First-principles data

FeMn₃AsSe₃ (Cm) by r2SCAN -> ρ_calc 4.62 g/cc, energy above the lowest-energy combination of other phases 135 meV per atom, cohesion energy 3.70 eV atom⁻¹
WFeN₂ (P6₃/mmc) by r²SCAN+rVV10 -> V/N 9.7 Å³/atom
KFeAuAs2 (I-4m2) by PBE -> maximum on-site magnetic moment 2.63 μB, magnetic polarization J 0.00 T, absolute spin polarisation at the Fermi level 0.0 %, E(lowest non-FM order) − E(FM) -173 meV per magnetic atom
CdCaF₄ (P4/mmm) by diffusion Monte Carlo on cohesion (with LDA's fixed nodes) -> DMC atomization energy per atom 4.49 eV atom⁻¹
CuSrSb (P6₃/mmc) by PBE -> ρ_calc 5.69 g/cc, energy above the lowest-energy combination of other phases -66 meV per atom, cohesion energy 3.32 eV atom⁻¹, DOS at the Fermi level 0.05 per eV per atom
AlLuCaO₄ (I4mm) by HSE06 -> calculated bandgap 5.50 eV
RhZn (Pm-3m), (100) surface by r2SCAN -> surface energy per unit area 2.15 J m-2
ZrNa₂S₃ (C2/m) by r²SCAN+D3 -> ρ_calc 3.15 g/cc
BaSbCl (Pnma) by PBE -> magnetic moment per atom 0.00 μ_B/atom
ReBaO₃Cl₃ (P1) by r2SCAN -> ρ_calc 4.31 g/cc, energy above the lowest-energy combination of other phases 29 meV per atom, cohesion energy 4.75 eV atom⁻¹
Mn₃Mo₃B₈ (Pmm2) by r2SCAN -> ρ_calc 7.21 g/cc, energy above the lowest-energy combination of other phases 26 meV per atom, cohesion energy 5.88 eV atom⁻¹, DOS at the Fermi level 0.33 per eV per atom
AlCuS₂ (P3m1) by HSE06 -> V/N 16.6 Å³/atom [experimental value: AlCuS2 (I-42d): volume = 18.38 Å³/atom (diffraction)]